Simulation summary

We ran DFT-PBEsol on wolframite InTaO4 (P2/c) (-0.5% biaxial strain in the (001) plane) and found that its elastic strain energy is 0.547 meV atom⁻¹ and its average in-plane stress (σ<sub>xx</sub> + σ<sub>yy</sub>)/2 (tensile > 0) is -1.458 GPa.
When PbZn<sub>3</sub>SSe<sub>3</sub> (Pmm2) is calculated with DFT-HSE06, the theoretical smallest valence-to-conduction band gap at the same k-point is 2.188 eV.
When Pd<sub>3</sub>Pt<sub>3</sub>Cu<sub>2</sub> (Immm) is calculated with HISS, the theoretical band-gap energy is 0.00 eV.
We ran vdW-DF-C09 on HgZn<sub>4</sub>Te<sub>5</sub> (R3m) (uniaxial strain ∥ [1-100]: +3%, transverse dimensions constant) and found that its theoretical band-gap energy is 0.50 eV.
When rock-salt GaN (Fm-3m) (+3% equibiaxial strain in (110)) is calculated with HISS, the theoretical band-gap energy is 2.04 eV. Experiment gives unstrained GaN (phase not stated) a band gap of 3.5 eV (direct, at low temperature).
When Pb<sub>4</sub>S<sub>3</sub>Se<sub>3</sub>Te<sub>2</sub> (P3m1) is calculated with DFT (LDA) (remark: doubtful: it includes the strain energy of another functional's geometry), the enthalpy of formation is -0.07 eV atom⁻¹.
When InGaF6 (R-3) is calculated with DFT-HSE06, the theoretical band-gap energy is 6.98 eV.
We ran DFT-HSE06 on MnAlSn (Pnma) (+1.6% biaxial strain in the (001) plane) and found that its unit cell dimension a is 6.614 angstrom, its lattice parameter b is 3.280 angstrom, its c lattice constant is 8.474 angstrom, its ρ is 7.248 g/cc, its mean distance to the closest neighbouring atom is 2.608 angstrom and its shortest Mn–X distance (X in the first shell) is 2.591 angstrom.
We ran DFT-HSE06 on MgCdVO<sub>4</sub> (Cm) and found that its mean atomic volume is 12.2 Å³ per atom.
When 3R-TaS<sub>2</sub> (-1% equibiaxial strain in (0001)) is calculated with rVV10 (remark: without LO-TO splitting), the highest phonon wavenumber at q = 0 (without LO–TO splitting) is 386 cm-1. Measurements on unstrained TaS2 (2H, P63/mmc) find a highest zone-centre phonon of 400 cm⁻¹ (Raman spectroscopy).
When Pb2GeSn (Pmm2) (at 1.5 GPa) is calculated with DFT-HSE06, the theoretical band-gap energy is 0.00 eV.
We ran DFT-r2SCAN on Si<sub>7</sub>Ge<sub>9</sub> (P3m1) (+1.6% strain applied along the [0001] axis) and found that its elastic strain energy is 3.261 meV atom⁻¹ and its axial stress under uniaxial loading (tensile positive) is 3.007 GPa.